Computed values

compound	symmetry	system	functional	remark	result	measured
Ba2BiTaO6	R-3	+1.2% shear strain between [1-100] and [0001]	r2SCAN	doubtful	mh* (harmonic average over directions) 0.405 mₑ	-
Al11InO17	No. 194	(10-10)-plane biaxial strain: +1%	r2SCAN	-	E(ε) − E(0) 2.180 meV/atom; average in-plane normal stress (+ tensile, − compressive) 3.221 GPa	-
ReTa4Se10	No. 8	-	r2SCAN	-	density of states within about 0.4 eV of the Fermi energy 0.397 states/eV per atom	-
ε-dititanium nitride	-	under uniaxial strain of -3% in the [001] direction	r2SCAN	-	mean strain normal to the load axis 0.624 %	-
Au2Ca5	No. 15	-	r2SCAN	-	lattice constant a 16.84 Å; lattice parameter b 6.913 Å; lattice constant c 7.721 Å; ρ 4.431 g/cc; mean NN distance 3.011 Å; angle β between the conventional lattice vectors a and c 97.66 °	a = 16.857, b = 6.809, c = 7.746 Å (diffraction, on the paper's own axes)
Sn4Cu2La3	No. 12	(100)-plane biaxial strain: +2%	PBEsol	-	V/N 26.1 Å3/atom	-
magnesium boronitride (Mg3BN3)	No. 123	-	LDA	-	electron effective mass 0.27 mₑ	-
Ba2PtAl	R3m	-	MACE-MPA-0 (machine-learned potential)	-	c44 4.44 GPa; νH 0.303; polycrystalline P-wave velocity 2.303 km/s; shear sound speed (polycrystalline) 1.225 km/s; Debye temperature derived from elastic moduli 119.1 K	-
CSi5	No. 155	-	r2SCAN	-	ρ 2.592 g/cc; mean NN distance 2.042 Å; lattice constant a 6.183 Å; lattice constant c 17.70 Å; average distance from the C site to its 4 nearest neighbors 1.922 Å	-
Ni2Ru3Ba	No. 191	-	HSE06	-	V/N 16.4 Å3/atom	-
TaWCo6	Pmm2	-	rev-vdW-DF2	-	net magnetic moment μ 0.30 μB/atom	-
magnesium carbodiimide (MgCN2)	No. 166	-	mBJ	-	calculated minimum direct band gap 6.186 eV	-